Simulation summary

- gallium nitride: HSE06 hybrid DFT volume 11.4 Å³/atom; vs measured: volume 11.52 Å³/atom (diffraction)
- monoclinic BiSbSSe2 (Cm, no. 8): SevenNet-0+D3(BJ) (machine-learned potential) volume 26.4 Å³/atom
- rhombohedral Hg3Zn4Se7 (R3, no. 146): Stillinger-Weber (force field) volume 24.9 Å³/atom
- monoclinic Fr2Li2Hg2Te3Se (C2, no. 5): r2SCAN meta-GGA volume 33.9 Å³/atom
- tetragonal HfNb2N (P4/nmm, no. 129): TM computed band gap 0.00 eV
- monoclinic Be2Hg4TeSe5 (Cm, no. 8), -4.5% (001) biaxial strain: PET-OMAD-S+D3(BJ) (machine-learned potential) (remark: without LO-TO splitting) top optical phonon 563 cm-1
- orthorhombic MgCuO2 (Cmme, no. 67), -1.5% axial strain in the [010] direction: SevenNet-0 (machine-learned potential) (remark: without LO-TO splitting) top optical phonon 517 cm-1
- rhombohedral strontium zirconate (R-3, no. 148): r2SCAN+rVV10 volume 14.8 Å³/atom; vs measured: SrZrO3 (Pnma): volume 13.79 Å³/atom (diffraction)
- cubic MgCuP (F-43m, no. 216): r2SCAN meta-GGA volume 16.2 Å³/atom
- trigonal MgCdZn2O4 (P3m1, no. 156): r2SCAN meta-GGA lowest optical phonon at the zone centre (negative if imaginary) 47.44 cm⁻¹, mean lattice thermal conductivity at 300 K 14.00 W/(m K), lattice thermal conductivity across the c axis at 300 K 18.06 W/(m K), lattice thermal conductivity along the c axis at 300 K 5.869 W/(m K), mean lattice thermal conductivity at 300 K with a single isotope of each element 14.86 W/(m K)
- Fe2AlGa3 (C2): DFT (PBEsol) (remark: doubtful) energy of formation -0.22 eV/atom
- orthorhombic Y2Fe4Si3Ge (Amm2, no. 38): DFT (PBEsol) longitudinal speed of sound in a polycrystal 6.455 km/s, transverse speed of sound in a polycrystal 3.639 km/s, elastic Debye temperature 491.9 K
- tetragonal Ni2PtMn (P4/mmm, no. 123): DFT (PBEsol) net moment 1.15 μB/atom
- KBaSb (F-43m): DFT (PBEsol) longitudinal speed of sound in a polycrystal 3.033 km/s, transverse speed of sound in a polycrystal 1.631 km/s, elastic Debye temperature 152.6 K
- trigonal strontium zinc oxide (P3121, no. 152): HSE06 hybrid DFT density 5.036 g/cm³, mean distance to the nearest neighbour 2.058 Å, lattice constant a 5.686 Å, lattice constant c 6.537 Å, mean distance from the Sr site to its 4 nearest neighbours 2.478 Å
- rhombohedral zirconium trialuminide (R-3m, no. 166): revTPSS density of states within about 0.4 eV of the Fermi level 0.419 states/eV per atom
- FrKCl2 (R-3m): mBEEF volume 38.6 Å³/atom
- trigonal Ti3WAl2 (P-3m1, no. 164): DFT (PBEsol) volume 15.6 Å³/atom
- orthorhombic tungsten dichloride dioxide (Cmcm, no. 63): HSEsol computed smallest direct gap 3.495 eV; vs measured: WO2Cl2 (Cc): band gap 2.8 eV (UV-vis diffuse reflectance)
- orthorhombic YNi (Cmcm, no. 63): MS-B86bl density of states within about 0.2 eV of the Fermi level 0.736 states/eV per atom, mean Fermi velocity 3.771 10⁵ m/s
- trigonal Ga2AlPSb2 (P3m1, no. 156), +1% (10-10) biaxial strain: r2SCAN meta-GGA density of states within about 0.2 eV of the Fermi level 0.027 states/eV per atom, energy relative to the unstrained cell 2.072 meV/atom, mean in-plane stress, positive in tension 1.255 GPa
- tetragonal TaNi2Cu (I4/mmm, no. 139), in the unit cell of HfNi2Cu: r2SCAN meta-GGA density of states within about 0.2 eV of the Fermi level 0.832 states/eV per atom, mean Fermi velocity 1.668 10⁵ m/s, largest spin moment on one atom 0.000 μB, Drude plasma energy (mean over directions) 2.473 eV, Drude plasma energy (in the basal plane) 2.641 eV, Drude plasma energy (along c) 2.098 eV
- trigonal InAlPAs (P3m1, no. 156), sheared by +4.5% between the [1-100] and [0001] axes: DFT (PBEsol) (remark: doubtful) static permittivity 12.8
- MgZn2P2 (P-3m1): HLE17 hole mass (harmonic mean over directions) 0.351 m_e